BiPb2TaO6 (Fm-3m) by PBE → E$_f$ -1.6 eV per atom
MnZnO$_2$ (P$\bar{6}$m2, #187) by PBEsol (remark: not the ground state) → E$_f$ -1.3 eV per atom
Li$_2$AuP (Cmcm, #63) by PET-OMAD-S (machine-learned potential) → E$_f$ -0.6 eV per atom
aluminum selenide (Cc, #9) by vdW-DF-cx (remark: doubtful: it includes the strain energy of another functional's geometry) → E$_f$ -0.9 eV per atom [experiment: formation enthalpy -566.8 kJ/mol (powder, 298 K, tabulated standard enthalpy of formation)]